Mg$_{3}$Si$_{2}$GeN$_{3}$P$_{3}$ (P31m) | optB88-vdW | hole mass (harmonic mean over directions) 0.404 m_e
CuAgBr$_{2}$ (P-4m2) | GFN1-xTB (tight binding) | theoretical band gap 2.11 eV
Hg2MgZn5S4Te4 (P1) | TPSS (remark: doubtful: it includes the strain energy of another functional's geometry) | energy of formation -0.47 eV per atom
Ga2CO (R3m), (11-20) surface, 9.9 Å film | MACE-MPA-0 (machine-learned potential) | surface energy 0.79 J/m²
MgZn$_{5}$O$_{6}$ (P-3m1), Al$_{\mathrm{Zn}}$ center (site 3 of 3), 20% Al-doped | DFT (PBE) (remark: doubtful) | lattice constant c 17.04 Å | change in volume per atom 9.137 %
scheelite-type LuVO4 (I41/a), (001) surface, 5.5 Å film | DFT (PBE) (remark: doubtful: it includes the strain energy of another functional's geometry) | surface energy 0.56 J/m²
B1 YN | DFT (r2SCAN) | lattice constant a 4.896 Å | density 5.823 g/cm³ | mean distance to the nearest neighbour 2.448 Å | mean distance from Y to its 6 nearest neighbours 2.448 Å [measured: a = 4.894 Å (powder), density 5.9 g/cm³]
Zr2CSn MAX phase (P63/mmc), Si substituting for C, 1 in 8 | DFT (PBE) | lattice constant a 3.415 Å | lattice constant c 14.77 Å | mean distance from the doped site to its 6 nearest neighbours 2.500 Å | change in volume per atom 2.714 %